First-principles data

BaSr4MgSiTe4 (P4/nmm) | DFT (r2SCAN) | formation energy: -1.59 eV atom⁻¹
SrIrAs (P4/nmm) | r2SCAN+rVV10 | formation energy: -0.70 eV atom⁻¹
Pb3In2S6 (C2/m) | DFT (r2SCAN) | formation energy: -0.64 eV atom⁻¹
Cs6Cd6Te11 (P1), spin-unpolarized | r2SCAN+rVV10 | formation energy: -0.86 eV atom⁻¹
CrF2 (Pbca) | r2SCAN+U | formation energy: -2.69 eV atom⁻¹ [expt.: CrF2 (P21/c): formation enthalpy -780.7 kJ/mol, or -2.697 eV/atom (298.15 K, critical assessment of measured equilibria)]
BaMgAs2 (Imm2) | DFT (r2SCAN) | formation energy: -1.05 eV atom⁻¹
Ag2MgTe2 (R-3m) | HSE06+D3 | formation energy: -0.47 eV atom⁻¹
Li2AuAlSb2 (I-42d) | hybrid DFT (HSE06) | formation energy: -0.44 eV atom⁻¹
Sn4O7 (P4_2/m) | DFT (r2SCAN) | formation energy: -1.76 eV atom⁻¹
RuIr3O8 (Immm) | DFT (r2SCAN) | formation energy: -1.02 eV atom⁻¹
PrOs4B4 (P4_2/n) | DFT (r2SCAN) | formation energy: -0.43 eV atom⁻¹
Sc4Pd3AuHg4 (P4mm) | DFT (r2SCAN) | formation energy: -0.71 eV atom⁻¹
CuTe5 (P-3m1) | rev-vdW-DF2 | formation energy: 0.03 eV atom⁻¹
Hg3SeS2 (P4_2/mnm) | r2SCAN+rVV10 | formation energy: -0.17 eV atom⁻¹
Ge2As2S7 (Pba2) | DFT (r2SCAN) | formation energy: -0.28 eV atom⁻¹
olivine-type Ca2GeO4 | hybrid DFT (HSE06) | formation energy: -2.65 eV atom⁻¹
LiSbO3 (R-3) | DFT (r2SCAN) | formation energy: -1.82 eV atom⁻¹
BiInSe (Pnma) | r2SCAN+rVV10 | formation energy: -0.45 eV atom⁻¹
β-KSiH3 | DFT (r2SCAN) | formation energy: -0.19 eV atom⁻¹
ordered Ta0.5Nb0.5N (P-6m2) | DFT (r2SCAN) | formation energy: -1.33 eV atom⁻¹
ZrV2 (I4_1/amd) | DFT (r2SCAN) | formation energy: 0.05 eV atom⁻¹
CrZrSbO6 (P-31c) | r2SCAN+U | formation energy: -2.57 eV atom⁻¹
zircon-type TbCrO4 | r2SCAN+rVV10 | formation energy: -2.89 eV atom⁻¹
ordered W0.5Mo0.5S2 (P-6m2) | r2SCAN+rVV10 | formation energy: -0.95 eV atom⁻¹